Computed values

formula; symmetry; case; method; remark; result; measured
C2 Hg1 N2 S2; C2/m, monoclinic; under 1 GPa pressure; HSE06+D3; -; "unit cell dimension a 10.79 Å; unit-cell edge length b 3.939 Å; c-axis lattice parameter 6.323 Å; crystallographic density Dx 3.922 g/cm3; mean nearest-neighbour (NN) spacing 1.481 Å; shortest Hg–X distance (X in the first shell) 2.419 Å"; "C2 Hg1 N2 S2 (C2/m): a = 10.878, b = 4.042, c = 6.435 Å (single crystal, single-crystal diffraction, on the paper's own axes); C2 Hg1 N2 S2 (C2/m) at ambient pressure: density = 3.71 g/cm³"
Au1 Cs2 H5; I4mm, tetragonal; -; HSE06; -; "unit cell dimension a 6.309 Å; c-axis lattice parameter 9.457 Å; crystallographic density Dx 4.127 g/cm3; mean nearest-neighbour (NN) spacing 2.058 Å"; -
F6 Hf1 V1; Fm-3m, cubic; -; r²SCAN; -; "unit cell dimension a 8.124 Å; crystallographic density Dx 4.255 g/cm3; mean nearest-neighbour (NN) spacing 2.008 Å"; a = 8.042 Å (diffraction)
Cu2GeS3; Imm2; -2.25% uniaxial strain along [010]; r²SCAN; -; "unit cell dimension a 3.751 Å; unit-cell edge length b 10.85 Å; c-axis lattice parameter 5.344 Å; crystallographic density Dx 4.517 g/cm3; mean nearest-neighbour (NN) spacing 2.239 Å; shortest Cu–X distance (X in the first shell) 2.267 Å"; unstrained Cu2GeS3 (α, tetragonal): density = 4.43 g/cm³ (calculated from X-ray cell)
B3N2P; C222; at 1.5 GPa; r²SCAN; -; "unit cell dimension a 3.957 Å; unit-cell edge length b 11.82 Å; c-axis lattice parameter 3.955 Å; crystallographic density Dx 3.283 g/cm3; mean nearest-neighbour (NN) spacing 1.674 Å; shortest B–X distance (X in the first shell) 1.628 Å"; -
TiNiGe; Pnma; -2% uniaxial strain along [010]; r²SCAN; -; "unit cell dimension a 6.270 Å; unit-cell edge length b 3.650 Å; c-axis lattice parameter 7.139 Å; crystallographic density Dx 7.285 g/cm3; mean nearest-neighbour (NN) spacing 2.425 Å; shortest Ge–X distance (X in the first shell) 2.342 Å"; "TiNiGe (Pnma): a = 6.244, b = 3.747, c = 7.147 Å (powder, experimental cell quoted from ICSD 53862, on the paper's own axes); unstrained TiNiGe (NiTiSi type, Pnma): density = 7.11 g/cm³ (293 K, X-ray density, X-ray diffraction)"
scheelite LaNbO4; -; -; HSE06; -; "unit cell dimension a 5.391 Å; c-axis lattice parameter 11.62 Å; crystallographic density Dx 5.818 g/cm3; mean nearest-neighbour (NN) spacing 1.963 Å"; LaNbO4 (monoclinic, C2/c): density = 5.906 g/cm³ (powder, X-ray density, XRD unit cell)
Bi1 Te2; P-1, triclinic; -; PBEsol; -; "unit cell dimension a 4.344 Å; unit-cell edge length b 6.097 Å; c-axis lattice parameter 9.074 Å; crystallographic density Dx 7.460 g/cm3; mean nearest-neighbour (NN) spacing 2.895 Å; mean Te NN distance 2.872 Å"; -
akimotoite (MgSiO3); R-3; -; HSE06; -; "unit cell dimension a 4.724 Å; c-axis lattice parameter 13.56 Å; crystallographic density Dx 3.816 g/cm3; mean nearest-neighbour (NN) spacing 1.809 Å; shortest Si–X distance (X in the first shell) 1.763 Å; longest Si bond length in the first coordination shell 1.820 Å"; a = 4.728, c = 13.559 Å (ilmenite type), density = 3.8 g/cm³ (akimotoite)
O1 Sr2 Te1; P4/nmm, tetragonal; -; r²SCAN; -; "unit cell dimension a 4.790 Å; c-axis lattice parameter 9.544 Å; crystallographic density Dx 4.835 g/cm3; mean nearest-neighbour (NN) spacing 2.662 Å"; -
A15 V3Al; -; -; PBEsol; -; "unit cell dimension a 4.752 Å; crystallographic density Dx 5.565 g/cm3; mean nearest-neighbour (NN) spacing 2.446 Å"; a = 4.83 Å (X-ray powder diffraction)
Al1 In2 N1 Sb2; P3m1, trigonal; under 4 GPa pressure; r²SCAN; -; "unit cell dimension a 4.066 Å; c-axis lattice parameter 10.22 Å; crystallographic density Dx 5.833 g/cm3; mean nearest-neighbour (NN) spacing 2.345 Å; shortest N–X distance (X in the first shell) 1.846 Å; longest N bond length in the first coordination shell 1.846 Å"; -
SiGe3; R3m; -; r²SCAN; -; "unit cell dimension a 3.966 Å; c-axis lattice parameter 38.85 Å; crystallographic density Dx 4.630 g/cm3; mean nearest-neighbour (NN) spacing 2.418 Å; shortest Ge–X distance (X in the first shell) 2.398 Å; longest Ge bond length in the first coordination shell 2.459 Å"; -
Al2 La2 Se1; C2/m, monoclinic; -; r²SCAN; -; "unit cell dimension a 7.597 Å; unit-cell edge length b 4.391 Å; c-axis lattice parameter 8.475 Å; crystallographic density Dx 5.056 g/cm3; mean nearest-neighbour (NN) spacing 2.885 Å; average nearest-neighbor distance around Se (CN = 6) 3.110 Å"; -
Co2 Pt1 Ti1; P4/mmm, tetragonal; -0.75% biaxial strain parallel to (001); r²SCAN; doubtful; "unit cell dimension a 3.665 Å; c-axis lattice parameter 3.814 Å; crystallographic density Dx 11.69 g/cm3; mean nearest-neighbour (NN) spacing 2.592 Å; shortest Co–X distance (X in the first shell) 2.592 Å; longest Co bond length in the first coordination shell 2.645 Å"; -
V3 W5; Im-3m, cubic; -; r²SCAN; -; "unit cell dimension a 6.191 Å; crystallographic density Dx 15.01 g/cm3; mean nearest-neighbour (NN) spacing 2.681 Å"; -
Al1 B1 Ga3 P5; R3m, rhombohedral; -1.5% uniaxial deformation along [11-20]; HSE06; -; "unit cell dimension a 3.738 Å; c-axis lattice parameter 46.36 Å; crystallographic density Dx 3.603 g/cm3; mean nearest-neighbour (NN) spacing 2.235 Å; shortest Ga–X distance (X in the first shell) 2.311 Å; longest Ga bond length in the first coordination shell 2.359 Å"; -
Gd2 O7 Si2; C2/m, monoclinic; -; PBEsol; -; "unit cell dimension a 6.947 Å; unit-cell edge length b 9.084 Å; c-axis lattice parameter 4.750 Å; crystallographic density Dx 5.459 g/cm3; mean nearest-neighbour (NN) spacing 1.752 Å; β (conventional cell) 101.5 deg"; Gd2 O7 Si2 (phase not stated): density = 5.34 g/cm³
MgPb2SnS4; P2/m; +2.4% uniaxial strain along [100]; r²SCAN; -; "unit cell dimension a 7.200 Å; unit-cell edge length b 4.033 Å; c-axis lattice parameter 7.039 Å; crystallographic density Dx 5.903 g/cm3; mean nearest-neighbour (NN) spacing 2.817 Å; shortest Mg–X distance (X in the first shell) 2.736 Å"; -
Be1 O1; Pm-3n, cubic; -; r²SCAN; -; "unit cell dimension a 4.649 Å; crystallographic density Dx 2.480 g/cm3; mean nearest-neighbour (NN) spacing 1.644 Å"; Be1 O1 (wurtzite, P63mc): density = 3.02 g/cm³ (ceramic, 298 K)
As2 Ba1 Cu4; Cmmm, orthorhombic; -; r²SCAN; -; "unit cell dimension a 4.086 Å; unit-cell edge length b 15.34 Å; c-axis lattice parameter 4.124 Å; crystallographic density Dx 6.957 g/cm3; mean nearest-neighbour (NN) spacing 2.546 Å; shortest Cu–X distance (X in the first shell) 2.390 Å"; -
P-Ti3AlC; -; -; r²SCAN; -; "unit cell dimension a 4.170 Å; crystallographic density Dx 4.180 g/cm3; mean nearest-neighbour (NN) spacing 2.258 Å"; a = 4.16 Å (perovskite)
Mo3 Nb1 Ta2; P4/mmm, tetragonal; -; r²SCAN; -; "unit cell dimension a 3.218 Å; c-axis lattice parameter 9.637 Å; crystallographic density Dx 12.35 g/cm3; mean nearest-neighbour (NN) spacing 2.784 Å; average nearest-neighbor distance around Mo (CN = 8) 2.786 Å"; -
S1 Se1 Ti1; Pmn21, orthorhombic; -; r²SCAN+rVV10; -; "unit cell dimension a 3.470 Å; unit-cell edge length b 6.013 Å; c-axis lattice parameter 12.12 Å; crystallographic density Dx 4.172 g/cm3; mean nearest-neighbour (NN) spacing 2.454 Å"; -
As1 P2 Se1 Y4; P2/m, monoclinic; +1.5% biaxial strain parallel to (001); r²SCAN; -; "unit cell dimension a 7.119 Å; unit-cell edge length b 4.109 Å; c-axis lattice parameter 6.980 Å; crystallographic density Dx 4.939 g/cm3; mean nearest-neighbour (NN) spacing 2.853 Å; shortest Se–X distance (X in the first shell) 2.946 Å"; -
As1 Au2 Rb1 Se4; I222, orthorhombic; under 1.5 GPa pressure; HSE06; -; "unit cell dimension a 6.497 Å; unit-cell edge length b 8.148 Å; c-axis lattice parameter 8.760 Å; crystallographic density Dx 6.232 g/cm3; mean nearest-neighbour (NN) spacing 2.515 Å; mean bond length between the As site and its 4 nearest neighbours 2.341 Å"; -
alpha-AgGaO2; -; -1% uniaxial deformation along [11-20]; HSE06; -; "unit cell dimension a 2.997 Å; c-axis lattice parameter 18.58 Å; crystallographic density Dx 7.271 g/cm3; mean nearest-neighbour (NN) spacing 2.016 Å; shortest Ag–X distance (X in the first shell) 2.096 Å; longest Ag bond length in the first coordination shell 2.096 Å"; unstrained AgGaO2 (3-layer polytype, R-3m): a = 2.989, c = 18.523 Å (powder XRD)
Cl1 F4 N1 O1; I4cm, tetragonal; under 3 GPa pressure; r²SCAN+D3(BJ); -; "unit cell dimension a 5.958 Å; c-axis lattice parameter 9.952 Å; crystallographic density Dx 2.660 g/cm3; mean nearest-neighbour (NN) spacing 1.588 Å; shortest Cl–X distance (X in the first shell) 1.734 Å; longest Cl bond length in the first coordination shell 1.880 Å"; -
Au1 Cs1 Hg1 Te2; Cmme, orthorhombic; -; r²SCAN; -; "unit cell dimension a 7.189 Å; unit-cell edge length b 14.71 Å; c-axis lattice parameter 7.181 Å; crystallographic density Dx 6.871 g/cm3; mean nearest-neighbour (NN) spacing 2.937 Å; average nearest-neighbor distance around Hg (CN = 4) 2.895 Å"; -
rutile GeO2; P42/mnm; +1% biaxial strain in the (110) plane; r²SCAN; -; "unit cell dimension a 4.429 Å; c-axis lattice parameter 2.907 Å; crystallographic density Dx 6.095 g/cm3; mean nearest-neighbour (NN) spacing 1.893 Å; shortest Ge–X distance (X in the first shell) 1.888 Å; longest Ge bond length in the first coordination shell 1.931 Å"; "unstrained GeO2 (P42/mnm): a = 4.396 Å (298 K, X-ray powder diffraction); unstrained GeO2 (rutile, P42/mnm): density = 6.277 g/cm³"
B1 O3 P1 Sr3; P63/mmc, hexagonal; -; r²SCAN; -; "unit cell dimension a 5.262 Å; c-axis lattice parameter 12.74 Å; crystallographic density Dx 3.833 g/cm3; mean nearest-neighbour (NN) spacing 2.047 Å"; a = 5.259, c = 12.706 Å (diffraction)
LaScO2; R-3m; at 12 GPa; PBEsol; -; "unit cell dimension a 3.657 Å; c-axis lattice parameter 17.94 Å; crystallographic density Dx 5.173 g/cm3; mean nearest-neighbour (NN) spacing 2.045 Å; mean bond length between the La site and its 6 nearest neighbours 2.358 Å"; -